Calculated properties

According to HSE06, HoFeO3 perovskite (remark: 4f levels left out) has a calculated smallest valence-to-conduction band separation at the same k-point of 3.63 eV and a calculated SOC-corrected band gap of 3.62 eV. In the lab, it shows a band gap of 2.07 eV (orthorhombic GdFeO3-type perovskite, powder, 300 K, UV-Vis-NIR absorption).
According to HSE06, SrLu2Se4 in No. 62 has a calculated smallest valence-to-conduction band separation at the same k-point of 2.19 eV.
At the HSE06 level, cubic GeTe in No. 225 shows a calculated smallest valence-to-conduction band separation at the same k-point of 0.49 eV.
According to HSE06, SrZnO2 in Pnma has a calculated smallest valence-to-conduction band separation at the same k-point of 3.85 eV, a calculated SOC-corrected band gap of 3.85 eV, a mass density of 5.57 g/cm3 and an energy above the convex hull of competing phases of 0 meV atom⁻¹. As measured, SrZnO2 (Pnma) has a band gap of 3.95 eV (nanostructure, optical absorption edge).
At the B3LYP level, MgBeGe2P4 in No. 82 shows a calculated smallest valence-to-conduction band separation at the same k-point of 2.56 eV, a calculated SOC-corrected band gap of 2.22 eV, a mass density of 3.09 g/cm3 and an energy above the convex hull of competing phases of 45 meV atom⁻¹.
At the HSE06 level, LiPbHoSe3 in No. 62 (remark: 4f levels left out) shows a calculated smallest valence-to-conduction band separation at the same k-point of 2.65 eV.
According to HSE06, Tl2Cu2ZrTe4 in No. 12 has a calculated smallest valence-to-conduction band separation at the same k-point of 0.18 eV.
At the r2SCANh level, Ti3SnO8 in No. 3 shows a calculated smallest valence-to-conduction band separation at the same k-point of 3.92 eV, a calculated SOC-corrected band gap of 3.77 eV, a mass density of 5.12 g/cm3 and an energy above the convex hull of competing phases of 24 meV atom⁻¹.
At the HSE06 level, Dy2GeO5 in C2/c (remark: 4f levels left out) shows a calculated smallest valence-to-conduction band separation at the same k-point of 5.78 eV and a calculated SOC-corrected band gap of 5.78 eV.
According to HSE06, AuPO4 in No. 15 has a calculated smallest valence-to-conduction band separation at the same k-point of 3.56 eV.
According to HSE06, orthorhombic Sc2Mo3O12 has a calculated smallest valence-to-conduction band separation at the same k-point of 5.30 eV, a mass density of 3.03 g/cm3 and an energy above the convex hull of competing phases of -120 meV atom⁻¹.
According to HSE06+D3, MgHgSn2P4 in No. 82 has a calculated smallest valence-to-conduction band separation at the same k-point of 1.55 eV, a mass density of 5.05 g/cm3 and an energy above the convex hull of competing phases of 53 meV atom⁻¹.
At the HSE06 level, Ra2Si in Pnma shows a calculated smallest valence-to-conduction band separation at the same k-point of 0.22 eV, a mass density of 6.28 g/cm3 and an energy above the convex hull of competing phases of -9 meV atom⁻¹.
At the HSE06 level, Sr3MoN4 in C2/c shows a calculated smallest valence-to-conduction band separation at the same k-point of 3.04 eV, a mass density of 4.60 g/cm3 and an energy above the convex hull of competing phases of -67 meV atom⁻¹.
At the HSEsol level, Pb2TeBr2 in No. 164 shows a calculated smallest valence-to-conduction band separation at the same k-point of 2.18 eV, a calculated SOC-corrected band gap of 1.37 eV, a mass density of 6.62 g/cm3 and an energy above the convex hull of competing phases of 29 meV atom⁻¹.
At the r2SCAN+U level, YCr(BO3)2 in No. 148 shows a calculated smallest valence-to-conduction band separation at the same k-point of 3.51 eV and a calculated SOC-corrected band gap of 3.35 eV.
According to r2SCAN+U, SrZnFe(PO4)2 in No. 2 has a calculated smallest valence-to-conduction band separation at the same k-point of 3.19 eV and a calculated SOC-corrected band gap of 3.19 eV.
According to HSE06, NbO(AsO4) in No. 129 has a calculated smallest valence-to-conduction band separation at the same k-point of 5.49 eV.
At the r2SCANh level, MgMo2O4 in No. 227 shows a calculated smallest valence-to-conduction band separation at the same k-point of 2.49 eV, a calculated SOC-corrected band gap of 2.48 eV, a mass density of 5.70 g/cm3 and an energy above the convex hull of competing phases of 119 meV atom⁻¹.
At the HSE06 level, Fe2Al4O9 in No. 165 shows a calculated smallest valence-to-conduction band separation at the same k-point of 3.97 eV.
At the HSE06 level, Mg6SeS5 in No. 12 shows a calculated smallest valence-to-conduction band separation at the same k-point of 3.63 eV, a mass density of 2.96 g/cm3 and an energy above the convex hull of competing phases of 10 meV atom⁻¹.
According to HSE06, TlCuZrTe3 in No. 63 has a calculated smallest valence-to-conduction band separation at the same k-point of 0.37 eV, a mass density of 7.13 g/cm3 and an energy above the convex hull of competing phases of -8 meV atom⁻¹.
At the HSE06 level, La7Nb3W4O30 in No. 2 shows a calculated smallest valence-to-conduction band separation at the same k-point of 4.93 eV, a calculated SOC-corrected band gap of 4.87 eV, a mass density of 7.07 g/cm3 and an energy above the convex hull of competing phases of 6 meV atom⁻¹.
According to HSE06, ScP5O14 in No. 62 has a calculated smallest valence-to-conduction band separation at the same k-point of 6.56 eV.